Computed values

Q: What does WC give for the (010) surface of Al3P2As in Imm2 (17.8 Å film)?
A: The ionization potential (IP) is 5.5 eV.

Task: estimate the HSE06@PBE result for the (010) surface of Cd2ZnS2Se in Imm2 (18.2 Å film).
Answer: ionization potential (IP) 6.4 eV

Q: What does LDA give for a 2D slab of SnGeBi4Te8 in C2/m, monoclinic (thickness 1 layer)?
A: The ionization potential (IP) is 5.0 eV.

Q: What does HSEsol give for a (110)-oriented zinc-blende AlAs surface in F-43m, cubic (d_slab = 8.1 Å)?
A: The ionization potential (IP) is 5.9 eV.
As measured, AlAs (F-43m) has an ionisation energy of 6 eV.

Q: What does PBE+D3 give for a 2D slab of Janus SnSSe in P3m1, trigonal (number of layers: 4) (remark: doubtful)?
A: The ionization potential (IP) is 6.4 eV.

Q: What does r2SCAN+D3(BJ) give for the (11-20) surface of RbSrCO3F in P-6m2 (7.9 Å film)?
A: The ionization potential (IP) is 5.5 eV.

Q: What does HSE06@PBE give for a (11-20)-oriented ordered In0.25Al0.75N surface in P3m1, trigonal (d_slab = 4.8 Å)?
A: The ionization potential (IP) is 6.1 eV.

Task: estimate the PBE result for a (11-20)-oriented Si2CGe surface in P3m1, trigonal (d_slab = 6.8 Å).
Answer: ionization potential (IP) 4.6 eV

Q: What does HSE06@PBE give for a (001) film of NaCl (about 14 Å thick, with Ag for the outermost Na)?
A: The ionization potential (IP) is 6.9 eV.

Task: estimate the PBE result for a (11-20)-oriented ZrSiC2 surface in P63mc, hexagonal (d_slab = 6.6 Å).
Answer: ionization potential (IP) 3.2 eV

Q: What does PBE+D3 give for the (11-20) surface of MgZn3O4 in P3m1 (8.1 Å film)?
A: The ionization potential (IP) is 5.9 eV.

Q: What does HSE06@PBE give for the (100) surface of SiO2 in I41/amd (3.5 Å film)?
A: The ionization potential (IP) is 9.4 eV.
As measured, SiO2 (amorphous) has an ionisation energy of 9.4 eV.

Q: What does LDA give for a 2D slab of ordered GeSe0.5Te0.5 in P21/m, monoclinic (number of layers: 2)?
A: The ionization potential (IP) is 4.4 eV.

Task: estimate the LDA result for a (11-20) slab of Li2NbBiO6 (lithium niobium bismuth oxide) in R-3, rhombohedral (d_slab = 7.8 Å).
Answer: ionization potential (IP) 7.3 eV

Q: What does WC give for a (100) slab of rutile (TiO2) (d_slab = 9.3 Å)?
A: The ionization potential (IP) is 7.6 eV.
Experimentally, TiO2 (P42/mnm) has an ionisation energy of 8 eV ((110) face).

Q: What does HSE06@PBE give for a (11-20) slab of Al2O3 (aluminum oxide) in R-3, rhombohedral (d_slab = 7.3 Å)?
A: The ionization potential (IP) is 8.6 eV.

Q: What does HSE06 give for a (11-20)-oriented ordered Cd0.5Hg0.5Te surface in P3m1, trigonal (d_slab = 4.6 Å)?
A: The ionization potential (IP) is 5.9 eV.

Task: estimate the vdW-DF2 result for a sheet of GeCr2SiTe6 in R3 (4 layers).
Answer: ionization potential (IP) 5.0 eV

Q: What does r2SCAN give for the (010) surface of LiCoF4 in P21/c (9.6 Å film) (remark: not the ground state)?
A: The ionization potential (IP) is 8.4 eV.

Task: estimate the PBE result for a (11-20)-oriented GaBAs2 surface in R3m, rhombohedral (d_slab = 3.7 Å).
Answer: ionization potential (IP) 5.5 eV

Q: What does LDA give for a 2D slab of MoSSe in P-3m1, trigonal (number of layers: 3) (remark: doubtful)?
A: The ionization potential (IP) is 5.5 eV.

Q: What does PBEsol give for a 2D slab of BiSb3Te3Se3?
A: The ionization potential (IP) is 5.1 eV.

Task: estimate the PBE result for a 2D slab of CdI2-type MgBr2 (number of layers: 4).
Answer: ionization potential (IP) 7.3 eV

Task: estimate the HSE06@PBE result for a (10-10)-oriented hexagonal InGaO3 surface (d_slab = 5.8 Å).
Answer: ionization potential (IP) 7.6 eV